Compound; Space group; experimental value; Functional; Remark; Enthalpy of formation [eV per atom]
cubic LuH2; -; formation enthalpy = -208 kJ/mol; PET-OMAD-S (machine-learned potential); -; -0.60
rhombohedral ScGaAl2O6; R3; -; MACE-MPA-0+D3(BJ) (machine-learned potential); -; -3.05
Cd3Zn3C2Te2; Cmm2; -; PET-OMAD-S (machine-learned potential); -; 0.45
monoclinic KH2PO3Se; Cm; -; DFT-PBEsol; -; -1.55
orthorhombic ZrVRe; Imma; -; DFT-PBEsol; -; -0.37
cubic CSiO4; F-43m; -; PBE+rVV10L; -; -1.69
CaEuAl8; Cmmm; -; DFT-PBE; -; -0.25
tetragonal Cs2PbGeBr6; P4/mmm; -; DFT-PBE; -; -1.36
orthorhombic Ru3Pd2Ge2Si3; Cmmm; -; DFT-PBEsol; -; -0.39
monoclinic HfTa2W2Cr; C2/m; -; DFT-r2SCAN; -; 0.14
trigonal HfWN2; P3m1; -; DFT-PBEsol; -; -0.78
Hf3NiSi4; Pm; -; DFT-PBEsol; -; -0.64
Fe4N; P-43m; formation enthalpy = -11.1 kJ/mol (cubic, 298 K); DFT-PBE; doubtful: it includes the strain energy of another functional's geometry; 0.42
monoclinic Zr3SiGe2O12; P2; -; MACE-MPA-0 (machine-learned potential); -; -2.70
hexagonal HgSiNP; P-6m2; -; rev-vdW-DF2; -; 1.18
PtWSe4; P2/m; -; DFT (LDA); doubtful: it includes the strain energy of another functional's geometry; -0.20
trigonal GeHf3O8; P3; -; DFT-PBEsol; -; -2.90
hexagonal CsTaSe3; P6_3mc; -; DFT-PBEsol; -; -0.97
NiAs-type CoSb; -; formation enthalpy = -39.19 kJ/mol (powder, 298 K, high-temperature direct synthesis calorimetry); DFT-r2SCAN; -; -0.06
Eu6ZnIn; P-6m2; -; DFT-r2SCAN; doubtful: it includes the strain energy of another functional's geometry; -0.20
NaAg3Al; P6/mmm; -; PW91; -; -0.07
monoclinic NiZnV2O7; C2; -; PBE+U; -; -2.07
monoclinic ordered Hf0.5Zr1.5Cu; P2/m; -; DFT-PBE; -; -0.15
tetragonal BaFe2ZrO6; P4/mmm; -; DFT-r2SCAN; doubtful; -2.20
Ruddlesden–Popper La2Ag2Ti3O10; -; -; DFT (LDA); -; -2.99
monoclinic PtSSe; C2; -; PBE+D3(BJ); -; -0.42
monoclinic Ru2PtNiGe4; Pm; -; MACE-MPA-0 (machine-learned potential); -; -0.36
rhombohedral GeSb2Te4; R3m; GeSb2Te4 (phase not stated): formation enthalpy = -92 kJ/mol; DFT-r2SCAN; doubtful: it includes the strain energy of another functional's geometry; -0.09
trigonal ordered Mo0.5W0.5Te2; P-3m1; -; DFT (LDA); doubtful: it includes the strain energy of another functional's geometry; -0.19
rhombohedral Li2PtPdZn4; R-3m; -; MACE-MPA-0 (machine-learned potential); -; -0.51
monoclinic InAlGaSb3; Cm; -; DFT (LDA); -; -0.13
trigonal PdAuSn2; P-3m1; -; DFT-r2SCAN; -; -0.33